## tetragonal Mn$_3$Si in No. 139, fixed Mn$_3$Ga cell
GGA-PBEsol results
density of states N(E) averaged over approximately E$_F$ ± 0.2 eV: 0.592 states/eV per atom
mean carrier speed at the Fermi energy: 2.828 10⁵ m/s
spin polarisation in the vicinity of the Fermi level: -53.73 %
maximum local spin moment: 2.604 μB
experiment: unstrained Mn3Si (Fm-3m): ordered moment = 0.19 μB (single crystal, for Mn, single-crystal neutron diffraction)

## orthorhombic MnFeCo$_2$Ni$_4$ in No. 25, under uniaxial strain of -2% in the [100] direction
r²SCAN results
density of states N(E) averaged over approximately E$_F$ ± 0.2 eV: 0.681 states/eV per atom
spin polarisation in the vicinity of the Fermi level: -59.19 %
maximum local spin moment: 3.476 μB

## NaH in Fm-3m
GGA-PBE results
cell volume per atom: 14.1 A^3/atom
experiment: volume = 14.53 Å³/atom (diffraction)

## orthorhombic Ti$_2$CrSi$_6$ in No. 21
GGA-PBEsol results
formation energy: -0.57 eV atom⁻¹

## trigonal TiNb$_2$CN$_2$ in No. 156
SevenNet-l3i5 (machine-learned potential) results
VRH shear modulus G: 118.9 GPa
isotropic Young's modulus in the Voigt–Reuss–Hill (VRH) scheme: 310.1 GPa
stiffness matrix element C11: 410.8 GPa
stiffness matrix element C12: 169.1 GPa
stiffness matrix element C13: 205.1 GPa
stiffness matrix element C33: 396.1 GPa

## cubic C in No. 227, (111) biaxial strain, ε = -0.5%
AIREBO (force field) results
remark: without LO-TO splitting
highest-frequency Γ mode without LO–TO splitting: 1662 cm-1
experiment: unstrained C (diamond, Fd-3m): highest zone-centre phonon = 1332 cm⁻¹ (single crystal, Raman)

## CsCl-type GdCd in No. 221
LAK results
net spin moment: 3.95 μB/atom

## tetragonal HfV$_2$H$_4$ in No. 88, (100) biaxial strain, ε = -2%
GGA-PBE results
c-axis length: 7.675 Å
D$_{calc}$: 8.383 g cm⁻³
mean nearest-neighbor separation: 1.818 Å
shortest Hf–neighbor distance in the first coordination shell: 2.014 Å
distance from Hf to its farthest first-shell neighbor: 2.037 Å
out-of-plane strain normal to (100): 2.133 %

## SnMo3S8 in P-6m2
GGA-PBE results
density of states N(E) averaged over approximately E$_F$ ± 0.4 eV: 0.086 states/eV per atom

## RuFe5Pt2 in Cmmm, +2.25% shear strain between [100] and [010]
revPBE results
density of states N(E) averaged over approximately E$_F$ ± 0.2 eV: 1.301 states/eV per atom
spin polarisation in the vicinity of the Fermi level: -14.10 %
maximum local spin moment: 2.830 μB

## cubic BAs
r²SCAN+D3(BJ)-ATM results
static ε$_r$: 9.3

## rhombohedral InGaBi$_2$ in No. 160, (0001) biaxial strain, ε = -0.8%
LDA results
lattice parameter along the a axis: 4.528 Å
c-axis length: 22.59 Å
D$_{calc}$: 7.485 g cm⁻³
mean nearest-neighbor separation: 2.750 Å
shortest In–neighbor distance in the first coordination shell: 2.835 Å
distance from In to its farthest first-shell neighbor: 2.875 Å